As measured, AuBr (phase not stated) has a formation enthalpy of -14 kJ/mol (298 K). Within LDA, I-AuBr (I41/amd) is found to have a formation energy of -0.19 eV per atom.

Si5C7 (P1) was studied in PET-MAD-S 1.6 (machine-learned potential), where its formation energy equals 0.80 eV per atom.

Within PET-OMAD-S (machine-learned potential), In6As5Sb (Cm) is found to have a formation energy of -0.17 eV per atom.

TiNbGa2 (Pmmm) was studied in r2SCAN (remark: doubtful: it includes the strain energy of another functional's geometry), where its formation energy equals -0.42 eV per atom.

Within PBEsol, a nanosheet of HfZr3Sn4Se16 is found to have a formation energy of -0.77 eV per atom.

Within PET-MAD-S 1.6 (machine-learned potential), ordered Mg5Al0.5In1.5 (Cm) is found to have a formation energy of -0.10 eV per atom.

Within PET-OMat-S (machine-learned potential), Ti6Pt7Al16 (Fm-3m) is found to have a formation energy of -0.82 eV per atom.

GeSn2SiO8 (Pmmm) was studied in LDA, where its formation energy equals -2.10 eV per atom.

Na4SiGeS4O2 (Cm) was studied in PBE, where its formation energy equals -1.34 eV per atom.

Within PET-OMat-S+D3(BJ) (machine-learned potential), CdZn3S2Se2 (P3m1) is found to have a formation energy of -0.71 eV per atom.

Within PBEsol, HfZrGe4Si2O16 (C2/m) is found to have a formation energy of -2.40 eV per atom.

Ba2SrCaZr4O12 (I4/mmm) was studied in PBEsol (remark: doubtful: it includes the strain energy of another functional's geometry), where its formation energy equals -3.44 eV per atom.

natisite-type Li2TiSiO5 was studied in PBEsol, where its formation energy equals -2.81 eV per atom.

Within PBEsol, NbReSi4 (C2/m) (remark: doubtful: it includes the strain energy of another functional's geometry) is found to have a formation energy of -0.54 eV per atom.

In experiments on SiS2 (Ibam), the formation enthalpy is -250 kJ/mol (298 K, thermochemical tables). tetragonal SiS2 (I-42d) was studied in SevenNet-l3i5+D3(BJ) (machine-learned potential), where its formation energy equals -0.75 eV per atom.

Experiment gives GeO2 (hexagonal, P3121) a formation enthalpy of -551 kJ/mol (298 K). Within PBE, α-cristobalite GeO2 (P41212) is found to have a formation energy of -1.60 eV per atom.

SrCo2As2 (I4/mmm) was studied in AM05, where its formation energy equals -0.61 eV per atom.

Within PBE, MgCdCo4O8 (F-43m) is found to have a formation energy of -1.28 eV per atom.

In the lab, ZnS (phase not stated) shows a formation enthalpy of -205.98 kJ/mol (298.15 K). Within PET-OMat-S+D3(BJ) (machine-learned potential), 15R-ZnS (R3m) is found to have a formation energy of -0.87 eV per atom.

Within PET-OMat-S (machine-learned potential), a nanosheet of NbSe2 (P63/mmc) (1L nanosheet) (remark: doubtful: it includes the strain energy of another functional's geometry) is found to have a formation energy of -0.84 eV per atom.

Within PET-OMat-S+D3(BJ) (machine-learned potential), Ba2Zr6BCl17 (I4/m) is found to have a formation energy of -2.21 eV per atom.

Ti2N2O (Cmc21) was studied in LDA (remark: doubtful: it includes the strain energy of another functional's geometry), where its formation energy equals -2.12 eV per atom.

Within PET-MAD-S 1.6 (machine-learned potential), LiSbTe2 (P-3m1) is found to have a formation energy of -0.51 eV per atom.

Within PBE, Co3AlFe2 (P-3m1) (remark: doubtful: it includes the strain energy of another functional's geometry) is found to have a formation energy of -0.25 eV per atom.